DFT results

With DFT (r2SCAN), we obtain for Zr4Si5Se3 (space group P4mm, tetragonal) a calculated band gap of 0.00 eV.
Calculations on BaAc2O4 (space group Pnma, orthorhombic) with DFT (r2SCAN) yield a calculated band gap of 3.44 eV.
Calculations on AgTiF7 (space group P2/c, monoclinic) with hybrid DFT (HSE06) yield a calculated band gap of 2.77 eV.
With hybrid DFT (HSE06), we obtain for ScAsS3 (space group Pnma, orthorhombic) a calculated band gap of 1.49 eV.
With hybrid DFT (HSE06), we obtain for NaNbN2 (space group R32) a calculated band gap of 2.54 eV.
Calculations on CmTi2O6 (space group C2/m, monoclinic) with DFT (r2SCAN) yield a calculated band gap of 0.40 eV.
Calculations on distrontium ruthenate (Sr2RuO4) (space group Pbam, orthorhombic) with hybrid DFT (HSE06) yield a calculated band gap of 2.59 eV.
Calculations on Cd2GeSiAs4 (space group I-42m) with hybrid DFT (HSE06) yield a calculated band gap of 0.00 eV.
Calculations on ordered Cd0.4Zn0.6O (space group Pna2_1, orthorhombic) with hybrid DFT (HSE06) yield a calculated band gap of 1.76 eV. In experiments on Cd0.4Zn0.6O (alloy, wurtzite, P63mc), the optical gap is 2.95 eV (direct, electrodeposited polycrystalline film, optical transmission).
Calculations on cubic silver(I) molybdate with HSEsol yield a calculated band gap of 3.52 eV. In experiments on Ag2MoO4 (Fd-3m), the optical gap is 3.38 eV (the highest of five samples, the lowest being 3.30 eV, at an unstated temperature, by diffuse reflectance, on a powder).
Calculations on La9Ta2PoO21 (space group P1, triclinic) with r2SCANh yield a calculated band gap of 2.13 eV.
Calculations on K2CaSnCl6 (space group P21/c) with hybrid DFT (HSE06) yield a calculated band gap of 4.62 eV.
With hybrid DFT (HSE06), we obtain for Ge9O16 (space group P1, triclinic) a calculated band gap of 1.39 eV.
Calculations on CaMg3Si4O12 (space group P2/c) with DFT (r2SCAN) yield a calculated band gap of 5.68 eV.
With DFT (r2SCAN), we obtain for Li4Sr3Si2N6 (space group C2/m, monoclinic) a calculated band gap of 2.54 eV.
With r2SCAN+rVV10, we obtain for B2TeO6 (space group P-1, triclinic) a calculated band gap of 3.89 eV.
Calculations on VSi2O6 (space group P-1, triclinic) with hybrid DFT (HSE06) yield a calculated band gap of 2.84 eV.
With r2SCAN+rVV10, we obtain for In4As3Se (space group I-42m, tetragonal) a calculated band gap of 0.00 eV.
With hybrid DFT (HSE06), we obtain for Hf3TaNi4InSn3 (space group P-42m, tetragonal) a calculated band gap of 0.54 eV.
With hybrid DFT (HSE06), we obtain for V14Mo14O76Te (space group R3, rhombohedral) a calculated band gap of 1.36 eV.
With hybrid DFT (HSE06), we obtain for Li17MnTiTa17O36 (space group Cm, monoclinic) a calculated band gap of 2.43 eV.
With hybrid DFT (HSE06), we obtain for ZnMo2O7 (space group P2_1/c, monoclinic) a calculated band gap of 4.96 eV.
With hybrid DFT (HSE06), we obtain for CuCd2GaS4 (space group Cm, monoclinic) a calculated band gap of 1.27 eV.
Calculations on Rb3Mg3CH3Br8 (space group Ama2, orthorhombic) with hybrid DFT (HSE06) yield a calculated band gap of 4.56 eV.
With hybrid DFT (HSE06), we obtain for C-type yttria a calculated band gap of 5.69 eV. Measurements on Y2O3 (Ia-3) find a band gap of 5.6 eV (approximate).
Calculations on Sr6Mn2TiGe3O18 (space group Cmmm, orthorhombic) with hybrid DFT (HSE06) yield a calculated band gap of 2.27 eV.
With an optimally tuned hybrid with spin-orbit coupling, we obtain for Cu3Ga2Al9O18 (space group P-1, triclinic) a calculated band gap of 4.41 eV.
Calculations on Dy5Ga3O12 (space group Ia-3d) with DFT (r2SCAN) (remark: 4f levels left out) yield a calculated band gap of 3.83 eV.
With hybrid DFT (HSE06), we obtain for Mg2HgTe3 (space group Cc, monoclinic) a calculated band gap of 2.07 eV.
With hybrid DFT (HSE06), we obtain for Ag2HgGeTe2S2 (space group C2, monoclinic) a calculated band gap of 0.86 eV.
Calculations on Tl2ZnTe2 (space group Ibam, orthorhombic) with G0W0 with spin-orbit coupling yield a calculated band gap of 1.05 eV.
Calculations on TlMg3Zn8Te12 (space group P1, triclinic) with HSEsol yield a calculated band gap of 0.85 eV.